Q: What does hybrid DFT (HSE06) give for Cs2NaTaSe4 (I-42m)?
A: The computed smallest direct gap is 2.939 eV.

Q: What does DFT (r2SCAN) give for Mg2Cd3S2Te3 (Imm2, no. 44)?
A: The computed smallest direct gap is 1.358 eV.

Task: estimate the DD-PBE0 result for Ga2STe2 (I41md, no. 109).
Answer: computed smallest direct gap 1.931 eV

Q: What does DFT (PBEsol) give for ScNbO4 (scandium orthoniobate) (I41/amd, no. 141) (constrained to the ScVO4 lattice)?
A: The computed smallest direct gap is 3.570 eV.
As measured, ScNbO4 (P2/c) has an optical gap of 4.8 eV (from a fit with excitons, not a Tauc plot, at room temperature, by diffuse reflectance, on a powder).

Q: What does r2SCAN+SOC give for Zn5S3Te2 (C2, no. 5) (+1.5% uniaxial deformation along [010])?
A: The computed smallest direct gap is 1.817 eV.

Q: What does DD-RSH-CAM give for SnZn4Se5 (Imm2, no. 44) (-0.5% isotropic strain within the (001) plane)?
A: The computed smallest direct gap is 1.870 eV.

Task: estimate the GW (G0W0@r2SCAN) result for Y2Ga2AlN5 (R-3m, no. 166) (constrained to the Y2Sc2AlN5 lattice).
Answer: computed smallest direct gap 2.237 eV

Q: What does LC-ωPBE give for AgGaSTe (I212121, no. 24) (constrained to the AgInSTe lattice)?
A: The computed smallest direct gap is 5.580 eV.

Q: What does r2SCAN+SOC give for AgInTe2 (I-42d) (-1.6% biaxial strain in the (100) plane)?
A: The computed smallest direct gap is 0.368 eV.
Experiment gives unstrained AgInTe2 (I-42d) a smallest direct gap of 1.12 eV (300 K, absorption).

Q: What does hybrid DFT (HSE06) give for Ga2AlAs3 (Pmm2)?
A: The computed smallest direct gap is 1.750 eV.

Task: estimate the hybrid DFT (HSE06) result for ScAl3N4 (P3m1, no. 156).
Answer: computed smallest direct gap 4.232 eV

Q: What does hybrid DFT (HSE06) give for SiC (Imm2)?
A: The computed smallest direct gap is 1.141 eV.
Experiment gives SiC (cubic, F-43m) a smallest direct gap of 6.0 eV (300 K).

Q: What does revM06 give for Cd4MgS5 (R3m)?
A: The computed smallest direct gap is 3.756 eV.

Q: What does HISS give for SrMg2H6 (P-31m, no. 162)?
A: The computed smallest direct gap is 4.511 eV, the shear modulus (Hill average) is 23.34 GPa, the Young's modulus (Hill average) is 58.67 GPa, the elastic constant C11 is 81.69 GPa, the elastic constant C12 is 25.32 GPa and the elastic constant C13 is 22.81 GPa.

Task: estimate the DFT (r2SCAN) result for Cd3Sc3Sb3SeS2 (Cm).
Answer: computed smallest direct gap 0.989 eV

Q: What does HISS+SOC give for Ga5N2PAs2 (Cm, no. 8)?
A: The computed smallest direct gap is 1.316 eV and the hole mass (harmonic mean over directions) is 0.236 m_e.